Computed values

VRu₈ intermetallic (I4/mmm) was studied in GFN1-xTB (tight binding), where its minimum optical phonon frequency ω_min at the Γ point (imaginary modes negative) equals 113.8 cm^-1.
ZrSnS₂Se₂ (P3̄m1) was studied in PET-OMat-S+D3(BJ) (machine-learned potential), where its formation enthalpy equals -0.98 eV per atom.
Within evGW@r2SCAN, Li2BaSiO4 (I-42m) is found to have a calculated smallest direct gap of 7.940 eV and a median photon energy hν for optical transitions of 14.31 eV.
Within TPSS, Mo₂Cu₃Ni₃ intermetallic (P6̄m2) is found to have a DOS near E_F (about ±0.2 eV) of 1.294 states/eV per atom.
Ba₄Zn₃Al intermetallic (Pmm2) was studied in DFT-PBEsol, where its formation enthalpy equals -0.15 eV per atom.
CdCoOS (P4/nmm) was studied in CHGNet 0.3.0 (machine-learned potential), where its G_VRH equals 13.90 GPa, its E_Hill equals 37.66 GPa, its C11 equals 78.44 GPa, its C12 equals 63.48 GPa, its C13 equals 21.79 GPa and its C33 equals 50.10 GPa.
Within DFT-PBEsol, EuCu intermetallic (P6₃/mmc) is found to have a mass per unit volume of 6.915 g cm⁻³, a ⟨d_NN⟩ of 2.719 Å, a cell parameter a of 4.167 Å, a lattice parameter c of 13.76 Å and a mean Eu-site bond distance (CN = 6) of 3.032 Å.
Within DFT-r2SCAN, Hg₄Mg₂SeTe₅ (Cm) is found to have a formation enthalpy of -0.50 eV per atom.
Within DFT-PBEsol, Yb2AgAuIn4 (Amm2) (+3% uniaxial strain along [010], other dimensions held) is found to have a total energy per atom referenced to zero strain of 6.781 meV atom⁻¹ and a σ_uniaxial (tensile > 0) of 3.165 GPa.
Within PBEsol+DMFT, Fe5PtNi2 (I4/mmm) is found to have a largest local d moment surviving at long times in the paramagnet of 2.045 Bohr magnetons and a largest instantaneous d-shell magnetic moment of 2.501 Bohr magnetons.
the copper indium oxide Cu₃InO₆ (Cmmm) was studied in DFT-PBEsol, where its mean atomic volume equals 10.4 Å^3/atom.
Within DFT-PBEsol, the nickel bismuth oxide NiBi₂O₆ (Pnnm) is found to have a DOS near E_F (about ±0.4 eV) of 0.304 states/eV per atom.
the calcium magnesium zinc silicide CaMgZnSi₂ (I4̄m2) (on the lattice of CaAgZnSi2) was studied in HISS, where its DOS near E_F (about ±0.2 eV) equals 0.145 states/eV per atom, its G_VRH equals 50.26 GPa, its E_Hill equals 125.2 GPa, its C11 equals 153.1 GPa, its C12 equals 39.64 GPa and its C13 equals 43.74 GPa.
ordered Ba₀.₅Sr₀.₅Ca₂PSb (I4mm) was studied in DFT-HSE06, where its calculated smallest direct gap equals 2.333 eV.
Within DFT-PBEsol, Hf2Ti2PdCu (Cmmm) (-3.6% biaxial strain in the (001) plane, other dimensions held) is found to have a calculated electronic band gap of 0.00 eV.
AsAl₃N₃Sb (Cm) was studied in MACE-MPA-0 (machine-learned potential), where its mean atomic volume equals 19.3 Å^3/atom.
GaAlSTeSe (P1) was studied in vdW-DF3-opt2, where its CBM effective mass equals 0.26 m_e.
the niobium palladium silicide Nb₃Pd₄Si₄ (Immm) was studied in DFT-r2SCAN, where its mean atomic volume equals 15.2 Å^3/atom.
Sc₂Ni₃Cu₃ intermetallic (R32) was studied in MACE-MPA-0 (machine-learned potential) (remark: without LO-TO splitting), where its highest Γ-point phonon frequency equals 242 cm^-1.
Within evGW0@PBEsol, the magnesium silver indium telluride MgAgInTe₃ (Cm) (on the lattice of MgAgGaTe3) is found to have a calculated smallest direct gap of 1.422 eV.
A sheet of ZnI2 was studied in HSE06@PBE, where its calculated electronic band gap equals 2.87 eV.
Within DFT-PBEsol, OsPt₄Ni₃ intermetallic (I4/mmm) is found to have a polycrystalline shear wave velocity of 2.563 km/s and an elastic-constant Debye temperature T_D of 361.0 K.
ordered Mg₀.₅Cd₀.₂₅Zn₀.₂₅S (P1) was studied in DFT-HSE06, where its mean atomic volume equals 22.6 Å^3/atom.
Cd3Hg2SSe4 (R3m) (+1% uniaxial strain along [0001]) was studied in DFT-r2SCAN, where its cell parameter a equals 4.307 Å, its lattice parameter c equals 53.41 Å, its mass per unit volume equals 6.307 g cm⁻³, its ⟨d_NN⟩ equals 2.635 Å, its minimum first-shell coordination distance d_min of Se equals 2.652 Å and its distance from Se to its farthest first-shell neighbor equals 2.681 Å.
Within DFT-r2SCAN, Ta₃Cr₂Mo₄ intermetallic (P3̄m1) (+2.25% uniaxial strain along [1-100]) is found to have a DOS near E_F (about ±0.2 eV) of 0.565 states/eV per atom, a total energy per atom referenced to zero strain of 4.901 meV atom⁻¹ and a σ_uniaxial (tensile > 0) of 4.266 GPa.
the lead cadmium tin telluride Pb₂CdSnTe₄ (Cccm) (+1.6% uniaxial strain along [100], other dimensions held) was studied in DFT-r2SCAN, where its DOS near E_F (about ±0.4 eV) equals 0.074 states/eV per atom, its total energy per atom referenced to zero strain equals 1.762 meV atom⁻¹ and its σ_uniaxial (tensile > 0) equals 1.147 GPa.
In experiments on C7H12Cl6N6O6 (C2) at ambient pressure, the volume is 12.30 Å³/atom (295 K, diffraction). C₇H₁₂Cl₆N₆O₆ (C2) (at 1 GPa) was studied in PET-OMat-S+D3(BJ) (machine-learned potential), where its mean atomic volume equals 11.3 Å^3/atom.
Y4Pd2ZnGa (R-3m) (on the lattice of Y4Cu2ZnGa) was studied in DFT-r2SCAN, where its C33 equals 130.9 GPa, its C44 equals 28.92 GPa, its Poisson's ratio (Voigt–Reuss–Hill average) equals 0.336, its v_L (polycrystal) equals 4.361 km/s, its polycrystalline shear wave velocity equals 2.167 km/s and its elastic-constant Debye temperature T_D equals 258.8 K.
Within HSE06+D3(BJ), ordered Hf₀.₅Ti₀.₅NbSeTe₃ (P1) is found to have a DOS near E_F (about ±0.4 eV) of 0.453 states/eV per atom.
Within EAM (force field), Pt₅NiCu₄ intermetallic (P4/mmm) is found to have a minimum optical phonon frequency ω_min at the Γ point (imaginary modes negative) of 39.51 cm^-1.
the lithium lutetium rhodium antimonide LiLuRhSb (F4̄3m) was studied in PBEsol+DMFT, where its largest local d moment surviving at long times in the paramagnet equals 0.000 Bohr magnetons and its largest instantaneous d-shell magnetic moment equals 1.133 Bohr magnetons.
Within DFT-r2SCAN, TaIr₂ intermetallic (Cmmm) (-1.5% uniaxial strain along [100]) is found to have a cell parameter a of 3.873 Å, a b-axis lattice constant of 12.12 Å, a lattice parameter c of 3.890 Å, a mass per unit volume of 20.57 g cm⁻³, a ⟨d_NN⟩ of 2.724 Å and a minimum first-shell coordination distance d_min of Ir of 2.711 Å.